Calculated properties

[rev-vdW-DF2] TiS (P-6m2, no. 187), substitutional Re impurity at the Ti site, 1 of 18 replaced (remark: doubtful: it includes the strain energy of another functional's geometry): substitution energy = 3.81 eV
[CHGNet 0.3.0 (machine-learned potential)] Sr₂V₂O₇ (C2/m, no. 12): volume = 17.3 Å3/atom; vs measured: Sr2V2O7 (P41): volume = 14.50 Å³/atom (diffraction)
[r²SCAN+D3(BJ)-ATM] SrCuInS₃ (001) surface (P2₁/m, no. 11), 8.1-Å-thick slab: VBM depth below vacuum = 4.89 eV
[DFT-LDA] InTaO4 (I41md), neutral Ta-on-In antisite, 24-atom cell (remark: doubtful: the moment doesn't fit the electron count, so bands are partly filled on this k-mesh): total spin magnetic moment of the cell = 0.760 Bohr magnetons, largest local spin magnetic moment μ_spin = 0.284 Bohr magnetons
[r²SCAN-L] KRbCa₂As₂ (P4mm, no. 99): median optical transition energy E_med = 3.888 eV
[r2SCAN meta-GGA] CoCrFeO₄ (Imma, no. 74), neutral Co-on-Cr antisite, 28-atom simulation cell, with respect to the elemental phases (remark: not the ground state): formation energy E_f = 3.12 eV
[WC] In3GaAl2P6 (Pm), neutral P vacancy (site 5 of 6), 24-atom cell, from the pure elements (remark: doubtful: it includes the strain energy of another functional's geometry): formation energy E_f = 2.98 eV
[DFT-LDA] SnSi7 (P21/m), neutral Si vacancy (site 6 of 7), 32-atom cell: density of electronic states g(E) within roughly 0.4 eV on either side of the Fermi level = 0.161 states/eV per atom
[HISS] InSiTe₃ (P-31m, no. 162): calculated largest spacing between adjacent energy levels near the Fermi level = 1.257 eV, calculated highest occupied to lowest unoccupied eigenvalue gap = 1.257 eV
[PET-OMAD-S (machine-learned potential)] SnZnSeTe, neutral Sn-on-Zn antisite in a sheet, 36-atom simulation cell, with respect to the elemental phases: formation energy E_f = 0.84 eV
[r2SCAN meta-GGA] TiMn₂S₆ (C2/m, no. 12): largest local spin magnetic moment μ_spin = 3.067 Bohr magnetons
[AM05] Ca₂RhAl₃ (R-3m, no. 166): density of electronic states g(E) within roughly 0.4 eV on either side of the Fermi level = 0.517 states/eV per atom
[r2SCAN meta-GGA] Ag₅Cu (11-20) surface (P-3m1, no. 164), 8.5-Å-thick slab: mean nearest-neighbour distance = 2.697 Å, distance between the top and bottom atomic planes of the slab = 7.200 Å, closest atom–atom distance = 2.432 Å
[HSE06 hybrid DFT] K₂OsO₂Cl₄ (101) surface (I4/mmm, no. 139), 21.7-Å-thick slab: CBM depth below vacuum = 3.82 eV
[r2SCAN meta-GGA] SrSnO₃ (Imma, no. 74), substitutional Rh impurity at the Sn site, 25% Rh-doped: total spin magnetic moment of the cell = 1 Bohr magnetons, largest local spin magnetic moment μ_spin = 0.573 Bohr magnetons
[PET-OMat-S+D3(BJ) (machine-learned potential)] In₇GaSe₄S₄ (P1, no. 1), neutral In-site vacancy (site 3 of 7), 32-atom simulation cell, with respect to the elemental phases: formation energy E_f = 2.19 eV
[HSE06 hybrid DFT] TiS₂ (I4/m, no. 87): calculated largest spacing between adjacent energy levels near the Fermi level = 1.003 eV, calculated highest occupied to lowest unoccupied eigenvalue gap = 1.003 eV; vs measured: TiS2 (1T, P-3m1): band gap = 0.17 eV
[DFT (PBEsol)] Sr₂GaSbP (100) surface (P2₁/m, no. 11), 20.9-Å-thick slab: density of electronic states g(E) within roughly 0.2 eV on either side of the Fermi level = 0.364 states/eV per atom
[r2SCAN meta-GGA] TiAl (010) surface (Pmma, no. 51), 9.7-Å-thick slab: surface energy σ = 1.65 J/m²
[DFT (PBEsol)] Co₄Ni (Immm, no. 71): compression modulus = 241 GPa
[HSE06 hybrid DFT] Ta₁₀Ge₇ (10-10) surface (P-31m, no. 162), 13.4-Å-thick slab: calculated band gap = 0.00 eV
[HISS] In₃NP₂ (110) surface (Cmc2₁, no. 36), 7.7-Å-thick slab: calculated lowest direct bandgap = 2.198 eV
[DFT (PBEsol)] BaSrPtZn (R3m, no. 160), substitutional K impurity at the Sr site, 1 of 7 replaced: density of electronic states g(E) within roughly 0.4 eV on either side of the Fermi level = 0.689 states/eV per atom
[r2SCAN meta-GGA] Ta₃Al₂C (P4₁32, no. 213), substitutional Pb impurity at the Al site, 1 of 8 replaced: unit-cell edge length a = 7.100 Å, mean dopant-site bond length (CN = 12) = 2.945 Å, relative variation of the volume per atom = 1.746 %